PBE0 run on Cd₄SSe₂Te in No. 115 finished: theoretical smallest direct gap = 2.053 eV
HSE06 run on TiRu₂CN₂ in No. 164 finished: formation energy = -0.11 eV per atom
r2SCAN run on SrAgO₂ in No. 123 finished: density of states within about 0.2 eV of the Fermi level = 0.152 states/eV per atom, mean Fermi velocity = 8.434 10⁵ m/s, Drude plasma energy (mean over directions) = 4.527 eV, Drude plasma energy (in the basal plane) = 5.522 eV, Drude plasma energy (along c) = 0.692 eV, resistivity times mean free path, ρλ (mean over directions) = 21.53 10⁻¹⁶ Ω m²
r2SCAN run on chalcopyrite AgGaS₂, -1.5% uniaxial deformation along [001] finished: energy relative to the unstrained cell = 0.477 meV/atom, uniaxial stress, positive in tension = -0.472 GPa
PBEsol run on 2H-YCuO2 in P63/mmc finished: lowest optical phonon at the zone centre (negative if imaginary) = 36.06 cm⁻¹, mean electronic relative permittivity = 5.031, long-wavelength refractive index (mean over directions) = 2.243, birefringence (extraordinary less ordinary index) = -0.134
PBEsol run on PRhF₆ in No. 148 finished: formation energy = -1.88 eV per atom
MS-PBEl run on ZrZnCu in No. 187 finished: density of states within about 0.2 eV of the Fermi level = 0.612 states/eV per atom, mean Fermi velocity = 4.490 10⁵ m/s
r2SCAN run on Zn6SeS5 in P31m finished: formation energy = -0.95 eV per atom
HSE06 run on γ'-MoC in No. 194, at 12 GPa finished: lowest optical phonon at the zone centre (negative if imaginary) = 162.9 cm⁻¹
LDA run on CuAg₃Br₄ in No. 215 finished: energy of mixing from CuBr and AgBr in the F-43m structure = 2.699 meV/atom
r2SCAN+D3(BJ)-ATM run on pyrochlore Cd₂Sb₂O₇ finished: static dielectric constant = 13.1
TPSS run on CaO2 in Cmcm finished: theoretical band gap = 2.87 eV
MS1 run on Sc₂TiAlC in No. 123 finished: formation energy = -0.58 eV per atom
HSE06 run on Tl₃TeBr in No. 12 finished: theoretical band gap = 0.87 eV
PET-OMAD-S (machine-learned potential) run on ScCuSe2 in C2/m (remark: without LO-TO splitting) finished: highest zone-center phonon = 265 cm⁻¹
r2SCAN+SOC run on SnGeSi6 in Pm, +0.75% shear strain between [100] and [001] finished: energy relative to the unstrained cell = 0.178 meV/atom, shear stress = 0.345 GPa
PBEsol run on Mo₂WB₆ in No. 166 finished: lowest optical phonon at the zone centre (negative if imaginary) = 113.0 cm⁻¹
HSE06 run on CsZnTlF₄ in No. 107 finished: volume = 18.9 Å³ per atom
PET-OMat-S (machine-learned potential) run on Cu₂GeSSe₂ in No. 36 (remark: without LO-TO splitting) finished: highest zone-center phonon = 300 cm⁻¹
AM05 run on Ni₂CuGa in No. 123 finished: volume = 11.2 Å³ per atom
SevenNet-0 (machine-learned potential) run on ordered Ba₀.₇₅Ca₀.₂₅Te in No. 65 finished: formation energy = -1.79 eV per atom
PBEsol run on BaSrTiSe₄ in No. 11 finished: mean electronic relative permittivity = 6.540, long-wavelength refractive index (mean over directions) = 2.557
r2SCAN50 run on Ag₂SiSe₃ in No. 14, -1.2% uniaxial deformation along [010] finished: theoretical smallest direct gap = 4.448 eV
mTASK run on PbCdSe₂ in No. 166 finished: theoretical band gap = 1.27 eV
rVV10 run on NbS₂ in No. 166, at 0.5 GPa finished: volume = 20.1 Å³ per atom
r2SCAN run on NiPtPb₂ in No. 164 (remark: without LO-TO splitting) finished: highest zone-center phonon = 201 cm⁻¹
PBEsol run on Sn5GeSi4C2 in Cm, -1% biaxial strain in the (001) plane finished: theoretical band gap = 0.00 eV
DD-r2SCANH+SOC run on CaY₂O₄ in No. 227 finished: theoretical band gap = 7.16 eV
WC run on NaCaLaH₆ in No. 143 finished: formation energy = -0.52 eV per atom
r2SCAN run on TaAsS in P21/c (remark: without LO-TO splitting) finished: highest zone-center phonon = 383 cm⁻¹
PET-OMAD-S (machine-learned potential) run on xenotime YPO₄ finished: volume = 11.9 Å³ per atom; vs experiment: volume 11.90 Å³/atom (diffraction)
PET-MAD-S 1.6 (machine-learned potential) run on RhCu₅ in No. 65, under +1.8% shear between [100] and [001] finished: lowest optical phonon at the zone centre (negative if imaginary) = 138.4 cm⁻¹